Calculated properties

Q: What does PBEsol give for antifluorite lithium selenide (-2% uniaxial strain along [111])?
A: The computed band gap is 2.72 eV.

Task: estimate the WC result for diniobium carbide [P-3m1] (at 6 GPa).
Answer: computed band gap 0.00 eV
Experimentally, NbC0.5 (alloy, orthorhombic) at ambient pressure has a band gap of 0 eV (a metal, no gap).

Q: What does PBEsol give for zincblende beryllium selenide?
A: The computed band gap is 2.46 eV.
In the lab, it shows a band gap of 4.3 eV (adamantine, 300 K).

Task: estimate the LDA result for ordered Al0.25Ga0.75Sb [P-43m].
Answer: computed band gap 0.41 eV

Q: What does r2SCAN give for rutile-type iridium oxide (at 1.5 GPa)?
A: The computed band gap is 0.00 eV.
Experimentally, IrO2 (rutile, P42/mnm) at ambient pressure has a band gap of 0 eV (metallic, no gap).

Task: estimate the GW (G0W0 from PBE) result for wurtzite zinc oxide [P63mc] (+3.6% biaxial strain in the (0001) plane).
Answer: computed band gap 1.94 eV
In the lab, unstrained ZnO (adamantine, P63mc) shows a band gap of 3.3 eV (300 K).

Q: What does PBE0@PBE give for SrAlSiH [P3m1]?
A: The computed band gap is 1.61 eV.
As measured, it has a band gap of 0.63 eV (powder, optical absorption).

Task: estimate the PBEsol result for intermetallic Ir3Cu [P-6m2].
Answer: computed band gap 0.00 eV

Task: estimate the PBEsol result for LaAuGe (lanthanum gold germanide) [P63mc] (-0.75% biaxial strain in the (0001) plane).
Answer: computed band gap 0.00 eV

Q: What does HSE06@PBE give for KYS2 (potassium yttrium sulfide) [R-3m]?
A: The computed band gap is 3.35 eV.
In experiments on KYS2 (R-3m), the band gap is 4.01 eV (doped, band edge in photoluminescence excitation).

Task: estimate the HSE06@PBE result for SrZnPF [P4/nmm].
Answer: computed band gap 1.66 eV

Task: estimate the PBEsol+SOC result for zincblende cadmium telluride [F-43m] (+3% biaxial strain in the (001) plane).
Answer: computed band gap 0.22 eV
Experiment gives unstrained CdTe (F-43m) a band gap of 1.45 eV (298 K).

Task: estimate the GW (G0W0 from PBEsol) result for HfPdSi [F-43m].
Answer: computed band gap 1.02 eV

Q: What does PBEsol give for intermetallic TiAgAl [I4mm] (on the lattice of TiCuAl)?
A: The computed band gap is 0.00 eV.

Q: What does optB86b-vdW give for dhcp gold?
A: The computed band gap is 0.00 eV.
Experimentally, Au (phase not stated) has a band gap of 0 eV (a metal, no gap).

Task: estimate the HSEsol result for rhombohedral lithium niobate [R3c].
Answer: computed band gap 4.95 eV
In experiments on it, the optical gap is 3.7 eV (single crystal).

Task: estimate the r2SCAN result for rocksalt barium telluride.
Answer: computed band gap 2.00 eV

Task: estimate the LDA result for intermetallic CoNiAl2 [P4/mmm].
Answer: computed band gap 0.00 eV

Task: estimate the HSE06@PBE result for ordered In0.5Ga0.5N [P3m1].
Answer: computed band gap 1.37 eV
Experiment gives In0.5Ga0.5N (alloy, wurtzite, P63mc) a band gap of 1.75 eV (film, 295 K, optical absorption).

Q: What does PBE0@PBE give for C [Fd-3m] (+1.6% biaxial strain in the (001) plane, other dimensions held)?
A: The computed band gap is 5.41 eV.
In the lab, unstrained C (diamond, Fd-3m) shows a band gap of 5.33 eV.

Q: What does PBE give for rocksalt lutetium monosulfide [Fm-3m] (+1.5% biaxial strain in the (001) plane, other dimensions held)?
A: The computed band gap is 0.00 eV.

Task: estimate the r²SCAN+SOC result for Si2N [P42/mnm].
Answer: computed band gap 0.00 eV

Q: What does GW (G0W0 from PBE) give for marcasite-type RuP2 [Pnnm]?
A: The computed band gap is 0.91 eV.
In the lab, it shows a band gap of 0.8 eV (298 K, handbook value).

Q: What does LDA give for 6H-silicon carbide?
A: The computed band gap is 1.97 eV.
When it is measured, the band gap is 3.0 eV (6H, UV-Vis-NIR transmission).